First-principles data

MEAM (force field) predicts that orthorhombic MnNi (Amm2, No. 38) (+2% uniaxial strain along [010]) has a V/N of 11.8 Å³/atom. Experiment gives unstrained MnNi (P4/mmm) a volume of 11.89 Å³/atom (diffraction).
PET-MAD-S 1.6 (machine-learned potential) gives rhombohedral B5N4P (R3m, No. 160) (-4.5% biaxial strain in the (0001) plane) a V/N of 6.4 Å³/atom.
DFT-PBEsol gives monoclinic NbMoPt4Si6 (Pm, No. 6) (-0.5% uniaxial strain along [010]) a V/N of 14.8 Å³/atom.
DFT-PBEsol gives Sr2HfTiO6 (Amm2) a V/N of 12.9 Å³/atom.
PET-MAD-S 1.6 (machine-learned potential) predicts that monoclinic ordered PbSe0.125Te0.875 (C2/m, No. 12) (+1.6% uniaxial strain along [010]) has a V/N of 34.6 Å³/atom.
WC predicts that hexagonal CaMg4Y (P-6m2, No. 187) (-1.6% biaxial strain in the (0001) plane) has a V/N of 25.6 Å³/atom.
DFT-PBE predicts that monoclinic Li2HfO3 (C2/m, No. 12) (+2% biaxial strain in the (001) plane) has a V/N of 11.3 Å³/atom.
DFT-PBE predicts that tetragonal PbSrZrSnO6 (P4/mmm, No. 123) has a V/N of 14.5 Å³/atom.
DFT-PBE predicts that CsH2SbO4 (P21) (-1.5% biaxial strain in the (001) plane) has a V/N of 18.3 Å³/atom.
DFT-r2SCAN gives tetragonal InLiO (P4222, No. 93) a V/N of 16.6 Å³/atom.
DFT-PBE gives tetragonal CrN (I4/mmm, No. 139) a V/N of 8.9 Å³/atom. Measurements on CrN (Fm-3m) find a volume of 8.92 Å³/atom (diffraction).
GFN1-xTB (tight binding) gives monoclinic CGeSi10 (Cm, No. 8) a V/N of 20.2 Å³/atom.
DFT-PBE predicts that cubic perovskite CsPbF3 (+0.5% uniaxial strain along [111]) has a V/N of 23.2 Å³/atom. In experiments on unstrained CsPbF3 (Pm-3m), the volume is 22.12 Å³/atom (diffraction).
DFT-PBEsol gives tetragonal CaMnFeP2 (I-4m2, No. 119) a V/N of 14.2 Å³/atom.
PET-OMat-S+D3(BJ) (machine-learned potential) gives orthorhombic ordered Mo0.75W0.25S2 (Imm2, No. 44) (-1% biaxial strain in the (010) plane) a V/N of 17.2 Å³/atom.
revPBE predicts that hexagonal PdCd (P-6m2, No. 187) has a V/N of 18.4 Å³/atom. Experiment gives PdCd (P4/mmm) a volume of 16.64 Å³/atom (diffraction).